Simulation summary

Calculations on rhombohedral Hg5Se4Te (R3m) with Stillinger-Weber (force field) yield a cell volume per atom of 29 Å3/atom.

Calculations on cubic hafnium(IV) nitride (I-43d) (-3% uniaxial strain along [110]) with DFT (PBEsol) yield a cell volume per atom of 10 Å3/atom. Measurements on unstrained Hf3N4 (I-43d) find a volume of 10.75 Å³/atom (diffraction).

Calculations on monoclinic Rb2NaRhI4Br2 (C2/m) (at 1 GPa) with DFT (PBEsol) yield a cell volume per atom of 34 Å3/atom.

With GFN1-xTB (tight binding), we obtain for tetragonal B3N2As (I-4m2) (at 5 GPa) a cell volume per atom of 8 Å3/atom.